At the r²SCAN+D3(BJ) level, SF$_{6}$ (Im$\bar{3}$m) (at 6 GPa) shows a lowest optical phonon at the zone centre (negative if imaginary) of -96.42 cm⁻¹.
At the GW (G0W0 from r²SCAN) level, Pb$_{2}$H$_{2}$Cl$_{4}$ (P2$_{1}$/c) shows a calculated smallest direct gap of 2.561 eV.
According to r²SCAN+rVV10, PtSn$_{2}$TiS$_{8}$ (Cm) has a density of 4.802 g/cm³, a mean distance to the nearest neighbour of 2.450 Å, a lattice constant a of 23.68 Å, a lattice constant b of 3.574 Å, a lattice constant c of 6.233 Å and a β of the conventional cell of 104.9 °.
At the DFT-r2SCAN level, Pt$_{7}$Co$_{2}$ (P$\bar{3}$1m) shows a magnetic moment of 0.70 μB per atom.
At the DFT-PBEsol level, Al$_{3}$CuCo$_{3}$ (R3m) (-1.5% uniaxial strain along [0001]) (remark: doubtful) shows a lattice constant a of 2.664 Å, a lattice constant c of 41.66 Å, a density of 6.253 g/cm³, a mean distance to the nearest neighbour of 2.437 Å, a shortest distance from Co to its first shell of neighbours of 2.380 Å and a longest distance from Co to its first shell of neighbours of 2.664 Å.
At the MACE-MPA-0 (machine-learned potential) level, CuLaO$_{3}$ (R$\bar{3}$c) shows a volume of 11.8 Å³ per atom. Experimentally, it has a volume of 11.54 Å³/atom (diffraction).
According to SevenNet-0 (machine-learned potential), ordered K$_{1.5}$Na$_{0.5}$AuSb (Pm) has a lowest optical phonon at the zone centre (negative if imaginary) of 29.54 cm⁻¹.
At the PET-OMat-S+D3(BJ) (machine-learned potential) level, BiTe2Cl4 (P-1) shows a formation energy of -0.86 eV per atom.
According to DFT-HSE06, CrFrS$_{2}$ (R$\bar{3}$m) has a formation energy of -1.04 eV per atom.
According to DFT-r2SCAN, Zn$_{2}$CdMg$_{3}$Se$_{6}$ (Cm) has a formation energy of -1.13 eV per atom.
According to DFT-r2SCAN, ULi$_{4}$O$_{5}$ (I4/m) (+1.5% biaxial strain in the (001) plane) has a calculated smallest direct gap of 2.400 eV.
At the AM05 level, CsCl-type AlRh (-1% biaxial strain in the (110) plane) shows a density of states within about 0.2 eV of the Fermi level of 0.294 states/eV per atom and a mean Fermi velocity of 5.398 10⁵ m/s.
At the DFT-r2SCAN level, InAl$_{3}$PBi$_{3}$ (Pmm2) (on the lattice of InGa3PBi3) shows a density of states within about 0.2 eV of the Fermi level of 0.023 states/eV per atom.
At the rVV10 level, Sn$_{4}$AtI$_{7}$ (Cm) shows a formation energy of -0.85 eV per atom.
At the DFT-PBEsol level, MoPt2 (Immm) (+2% biaxial strain in the (010) plane) shows a density of states within about 0.2 eV of the Fermi level of 0.607 states/eV per atom, a mean Fermi velocity of 5.188 10⁵ m/s, an energy relative to the unstrained cell of 15.25 meV/atom and a mean in-plane stress, positive in tension of 7.784 GPa.
According to r²SCAN+D3(BJ), AlGa$_{5}$P$_{4}$Sb$_{2}$ (Pmm2) (remark: doubtful: it includes the strain energy of another functional's geometry) has a formation energy of -0.39 eV per atom.